Experiment gives undoped KBe2BO3F2 (R32) an optical gap of 8.43 eV (UV absorption edge). When a neutral O interstitial in KBe2BO3F2 in R32 (36-atom cell) is calculated with HSE06, the calculated widest gap near the Fermi level is 6.571 eV and the calculated gap between filled and empty levels is 6.571 eV.
We ran PET-MAD-S 1.6 (machine-learned potential) on a tetragonal TiH<sub>2</sub>(101) slab (12.7 Å film) and found that its surface energy is 1.12 J/m2.
When an A7 Sb(0001) slab (11.1 Å film) is calculated with PBEsol (remark: doubtful), the density of states within about 0.2 eV of the Fermi level is 0.075 states/eV per atom.
When scandium aluminum nitride (ScAl<sub>5</sub>N<sub>6</sub>) in R3, #146 is calculated with LDA, the calculated widest gap near the Fermi level is 3.742 eV and the calculated gap between filled and empty levels is 3.742 eV.
Measurements on SiO2 (P3221) find a band gap of 9.0 eV (quartz, approximate). When alpha-quartz SiO<sub>2</sub> is calculated with PBE0@PBE, the calculated band gap is 8.56 eV.
When a LiSbSe<sub>2</sub>(010) slab in Cm, #8 (8.4 Å film) is calculated with LDA, the ionization energy is 5.00 eV.
When a Sn<sub>2</sub>STe(010) slab in Cm, #8 (8.5 Å film) is calculated with HSE06, the calculated smallest direct gap is 1.198 eV.
When neutral Te<sub>i</sub> in Cd<sub>2</sub>TeS in P-4m2, #115 (32-atom cell, from the pure elements) is calculated with PBE, the formation energy is 1.34 eV.
When Al<sub>3</sub>PSb<sub>2</sub> in Cm, #8 is calculated with PBEsol, the calculated band gap is 0.68 eV.
When a (100)-oriented slab of indium gallium oxide (InGaO<sub>3</sub>) (about 13 Å thick (on the ordered crystal's own axes), with Sc for the outermost In) is calculated with r²SCAN, the electron affinity is 3.67 eV.
We ran PBEsol on Al<sub>3</sub>GaP<sub>2</sub>As<sub>2</sub> in Pm, #6 and found that its formation energy is -0.46 eV/atom.
We ran PBE+D3(BJ) on BiSbS<sub>3</sub> in R3m, #160 and found that its lattice constant a is 3.949 Å, its lattice constant c is 27.30 Å, its density is 5.770 g/cm³, its mean distance to the nearest neighbour is 2.737 Å and its mean spacing of the layers is 9.100 Å.
When Rb2SeBr3Cl3 in R-3m is calculated with revPBE+D3 (remark: doubtful: it includes the strain energy of another functional's geometry), the formation energy is -1.35 eV/atom.
We ran PBE on gallium selenide (GaSe) in P6<sub>3</sub>/mmc, #194 and found that its density of states within about 0.4 eV of the Fermi level is 0.301 states/eV per atom.
When a LaCuOSe(100) slab in P4/nmm, #129 (6.0 Å film) is calculated with HSE06, the electron affinity is 2.02 eV.
When a t-HfO<sub>2</sub>(100) slab (7.1 Å film) is calculated with rev-vdW-DF2 (remark: doubtful: it includes the strain energy of another functional's geometry), the surface energy is 1.37 J/m2.
We ran PBEsol on lithium lanthanum silicide (LiLa<sub>5</sub>Si<sub>4</sub>) in Amm2, #38 and found that its volume is 26.5 Å³/atom.
When Ce<sub>In</sub> (site 2 of 2) in bixbyite In<sub>2</sub>O<sub>3</sub> (1 in 16) is calculated with SevenNet-0 (machine-learned potential), the substitution energy is -4.44 eV.
When a (001)-oriented slab of titanium silicide (TiSi) (about 10 Å thick) is calculated with LDA, the lattice constant a is 3.590 Å, the lattice constant b is 6.402 Å, the mean distance to the nearest neighbour is 2.429 Å and the height between the outermost atoms is 9.039 Å.
When neutral V<sub>Cl</sub> in cesium palladium chloride (Cs<sub>2</sub>PdCl<sub>4</sub>) in P4/mmm, #123 (28-atom cell) is calculated with BLYP, the net spin moment of the cell is 1 μB and the largest spin moment on one atom is 0.677 μB.
Experiment gives ZnS (P63mc) a band gap of 3.85 eV (4H). When 4H-ZnS in P63mc is calculated with HSE03, the calculated widest gap near the Fermi level is 3.310 eV and the calculated gap between filled and empty levels is 3.310 eV.
We ran BLYP on neutral V<sub>Si</sub> (site 3 of 4) in SnSi<sub>4</sub>C<sub>5</sub> in P3m1, #156 (30-atom cell) (remark: doubtful: the moment doesn't fit the electron count, so bands are partly filled on this k-mesh) and found that its calculated widest gap near the Fermi level is 0.506 eV and its calculated gap between filled and empty levels is 0.000 eV.
When the (11-20) surface of Li2TaNbO6 in R-3 (7.8 Å film) is calculated with PBE (remark: doubtful: the cell's symmetry or starting geometry may have kept it from a lower structure), the calculated smallest direct gap is 2.756 eV.
When In<sub>2</sub>BPSb<sub>2</sub> in P3m1, #156 is calculated with PBE+D3(BJ) (remark: doubtful: it includes the strain energy of another functional's geometry), the formation energy is 0.26 eV/atom.